First-principles data

Q: What does PBE+U give for β-CsCoO2?
A: The E_f is -1.53 eV/atom.

Task: estimate the WC result for SiO2 [Cc] (remark: doubtful: it includes the strain energy of another functional's geometry).
Answer: E_f -2.77 eV/atom
Experiment gives it a formation enthalpy of -907.4 kJ/mol (298.15 K, assessed thermochemical data).

Q: What does SevenNet-l3i5 (machine-learned potential) give for TiNiSi4 [Amm2]?
A: The E_f is -0.31 eV/atom.

Task: estimate the revPBE result for SnGe4S5 [R3m].
Answer: E_f -0.26 eV/atom

Task: estimate the r2SCAN result for PbSiGe2 [P3m1] (remark: doubtful: it includes the strain energy of another functional's geometry).
Answer: E_f 0.23 eV/atom

Q: What does AM05 give for Zr10AlSi6Sn [P-31m] (remark: doubtful: it includes the strain energy of another functional's geometry)?
A: The E_f is -0.76 eV/atom.

Task: estimate the PBE result for AgAlSSe [Cc].
Answer: E_f -0.71 eV/atom

Task: estimate the PBE result for Nb4MnSi [P4/mcc].
Answer: E_f -0.24 eV/atom

Q: What does LDA give for SnSb2Se2Te2 [R-3m]?
A: The E_f is -0.12 eV/atom.

Q: What does PBEsol give for GdLiAl3 [I4mm]?
A: The E_f is -0.28 eV/atom.

Q: What does PBE give for W5Ge3Si7 [Fmm2]?
A: The E_f is -0.19 eV/atom.

Task: estimate the LDA result for In4Ga2Sb3As3 [Cm].
Answer: E_f -0.14 eV/atom

Q: What does TPSS give for Mg2CdWO6 [Imm2] (remark: doubtful: it includes the strain energy of another functional's geometry)?
A: The E_f is -1.98 eV/atom.

Q: What does PBEsol give for FeCo2Pt [C2/m]?
A: The E_f is 0.09 eV/atom.

Task: estimate the PBEsol result for TiO2-II.
Answer: E_f -3.15 eV/atom
Experiment gives TiO2 (phase not stated) a formation enthalpy of -944.7 kJ/mol, or -3.264 eV/atom (298 K).

Q: What does PBE give for Fe2ZrWO8 [Amm2] (remark: not the ground state)?
A: The E_f is -1.89 eV/atom.